Calculated properties

Formula; Space group; Case; Method; Remark; Result; experiment
F6LiRu; #149; +2.4% biaxial strain in the (0001) plane; optB88-vdW+SOC; -; "largest atomic spin magnetic moment 2.049 μ_B; largest orbital moment magnitude on any atom 0.040 μ_B"; -
SrSe; R3m; -; rSCAN; -; cell volume per atom 31.1 Å3/atom; SrSe (Fm-3m): volume 30.23 Å³/atom (diffraction)
CuNi2Ru; #187; -0.75% uniaxial strain along [1-100]; r2SCAN; -; "a-axis length 2.564 Å; unit cell dimension c 8.117 Å; mass density 10.08 g/cm³; ⟨dNN⟩ 2.509 Å; shortest bond length from Ru to its first coordination sphere 2.521 Å; distance from Ru to its farthest first-shell neighbor 2.585 Å"; -
MoV4; #166; at 4 GPa; PBEsol; -; near-Fermi-level density of states (DOS, window half-width ≈ 0.2 eV) 1.329 states/eV per atom; -
CdSe; #87; -; PBEsol; -; calculated band gap Eg 0.72 eV; CdSe (phase not stated): band gap 1.74 eV (direct, approximate)
I4InNaRb2; #10; -; r2SCAN; -; ⟨d⟩ from the Rb site to its 6 NNs 3.665 Å; -
CsCl-type AlRh; -; -; optB88-vdW; -; cell volume per atom 13.8 Å3/atom; -
CMgScSnTi; #47; -; LDA; -; cell volume per atom 15.9 Å3/atom; -
Li2S3Sn; #44; -; PBEsol; -; "polycrystalline transverse sound velocity 2.104 km s⁻¹; Debye characteristic temperature from elastic data 252.0 K"; -
MgSe; #11; at 1.5 GPa; HISS+SOC; -; calculated band gap Eg 3.13 eV; MgSe (zinc blende, F-43m) at ambient pressure: band gap 4.05 eV (300 K)
OSTe2Zn4; #111; -; HSE06; doubtful: it includes the strain energy of another functional's geometry; formation energy from the elements -0.72 eV/atom; -
FeIr3; #123; +2.25% biaxial strain in the (001) plane, other dimensions held; r2SCAN; -; "near-Fermi-level density of states (DOS, window half-width ≈ 0.4 eV) 0.961 states/eV per atom; maximum phonon frequency at Γ (simulation cell) 200.8 1/cm; largest atomic spin magnetic moment 3.327 μ_B; ΔE vs. the undeformed cell 27.86 meV/atom; mean in-plane stress (negative in compression) 13.53 GPa"; -
Cu2ZnSnSeTe3; Cm; +3% biaxial strain in the (001) plane, other dimensions held; HSEsol; -; "ΔE vs. the undeformed cell 17.35 meV/atom; mean in-plane stress (negative in compression) 3.262 GPa"; -
ZrTi3S8; R-3m; -; PBEsol+DMFT; -; "max. long-lived d moment (PM state) 0.036 μ_B; maximum instantaneous local moment of a d shell 1.432 μ_B"; -
F6SbTl; #12; -; PBEsol; doubtful; conduction-band effective mass 1.02 m_e; -
IrMo3Nb4; #47; -; optB86b-vdW; -; near-Fermi-level density of states (DOS, window half-width ≈ 0.2 eV) 0.612 states/eV per atom; -
GaInSb2; #26; -; LDA; -; calculated band gap Eg 0.00 eV; Ga0.5In0.5Sb (alloy, F-43m): band gap 0.43 eV
trigonal BaSi2; P-3m1; -2.25% biaxial strain in the (11-20) plane, other dimensions held; r2SCAN; -; ρ(300 K) 27.3 μΩ-cm; -
Al2As2GaSb; #44; +2.4% biaxial strain in the (010) plane; BEEF-vdW; -; cell volume per atom 26.8 Å3/atom; -
KNaNb2O6; Pm; -2.25% biaxial strain in the (001) plane, other dimensions held; HSE06; -; calculated band gap Eg 3.40 eV; -
AsIn6P3Sb2; #156; -1% uniaxial strain along [1-100]; r2SCAN; -; wavenumber of the lowest-lying optical phonon at the Brillouin zone centre (negative if imaginary) 26.07 1/cm; -
Ge4S3SeTe4; #156; -; rVV10; -; calculated band gap Eg 0.00 eV; -
OSc6Se3Te2; #12; -; HSE06; -; "near-Fermi-level density of states (DOS, window half-width ≈ 0.4 eV) 0.374 states/eV per atom; maximum phonon frequency at Γ (simulation cell) 334.2 1/cm; mixing energy relative to Sc2SeTe and Sc2SeO in the R-3m structure 78.25 meV/atom"; -
Pb2Sn2SeSTe2; Pm; -; LDA; -; mixing energy relative to PbSnSTe and PbSnSeTe in the P21/m structure 1.891 meV/atom; -
CHf2N2Ti; #107; -; HSE06; doubtful: it includes the strain energy of another functional's geometry; formation energy from the elements -1.54 eV/atom; -
BaCaMg; I4mm; -1% biaxial strain in the (110) plane; r2SCAN; -; lattice strain perpendicular to the (110) planes 0.361 %; -
AgCdY2; #123; -2.4% biaxial strain in the (001) plane; HISS; -; wavenumber of the lowest-lying optical phonon at the Brillouin zone centre (negative if imaginary) 78.82 1/cm; -
Ca4ClIN2; #187; -; PBEsol; -; "wavenumber of the lowest-lying optical phonon at the Brillouin zone centre (negative if imaginary) 62.91 1/cm; mean clamped-ion dielectric constant 5.299; polarization-averaged long-wavelength refractive index 2.302; linear birefringence (e-ray index minus o-ray index) -0.061"; -
O2P2Pt; #166; at 3 GPa; r²SCAN+rVV10; -; near-Fermi-level density of states (DOS, window half-width ≈ 0.2 eV) 0.197 states/eV per atom; -
Ge3SnTe4; #166; -; optB86b-vdW; doubtful: the gap is so narrow that the bands may be inverted; hole effective mass mh* harmonically averaged over directions 0.026 m_e; -
La2N2Zn; #139; on the lattice of MgLa2N2; r2SCAN; -; "⟨dNN⟩ 2.342 Å; ⟨d⟩ from the Zn site to its 2 NNs 2.168 Å"; -
Au2HfTi; #99; -; optB88-vdW; -; "near-Fermi-level density of states (DOS, window half-width ≈ 0.2 eV) 0.531 states/eV per atom; average Fermi velocity 4.328 10⁵ m/s"; -